First-principles data

* monoclinic Y6P3TeS2 (C2/m): DFT-PBEsol electronic DOS in a window of about ±0.4 eV centered on the Fermi energy 0.330 states/eV per atom, polycrystalline shear modulus in the Voigt-Reuss-Hill approximation 55.54 GPa, VRH-averaged elastic modulus E 137.6 GPa, largest normal-mode wavenumber at the simulation cell's Brillouin-zone center 350.9 1/cm, ΔH_mix relative to Y2PTe (R-3m) and Y2PS (R-3m) 33.51 meV per atom, νH 0.239
* In2SrF4 (I4/mmm): DFT (LDA) cell volume per atom 17 Å³/atom
* WMoRu5Cu (Amm2), on the lattice of WMoRu5Ag: DFT (r2SCAN) computed energy gap 0.0 eV
* orthorhombic ScMoN3 (Pmc2_1): DFT (r2SCAN) average electron effective mass 0.94 m_e
* orthorhombic Sc3Hf2AlRh6 (Immm), -3.6% (010) biaxial strain, out-of-plane dimension fixed: v2-sregTM electronic DOS in a window of about ±0.4 eV centered on the Fermi energy 0.587 states/eV per atom
* InAlGa2TeSe3 (Cm), +1.6% biaxial strain in the (100) plane, other dimensions held: rVV10 softest optical mode frequency at q = 0 (negative if unstable) 44.44 1/cm
* rhombohedral Sc3N2 (R-3m): DFT-PBEsol ΔHf -1.7 eV/atom
* tetragonal Ba2CaAu (P4/mmm): r2SCAN+SOC electronic DOS in a window of about ±0.2 eV centered on the Fermi energy 1.018 states/eV per atom, Fermi-surface average of vF 3.105 10⁵ m/s
* MgIr4Zn2Ga (P4/mmm): r2SCAN+SOC ΔHf -0.3 eV/atom
* trigonal MgCd2HgSe4 (P3m1): PET-MAD-S 1.6+D3(BJ) (machine-learned potential) cell volume per atom 28 Å³/atom
* monoclinic Li2TeS3 (Cc): mBEEF computed energy gap 1.6 eV; vs experiment: Li2TeS3 (P21/c): optical gap = 1.95 eV (at an unstated temperature, from the optical absorption spectrum)
* LiPdGa2 (Fm-3m): SG4 cell volume per atom 14 Å³/atom; vs experiment: volume = 13.87 Å³/atom (diffraction)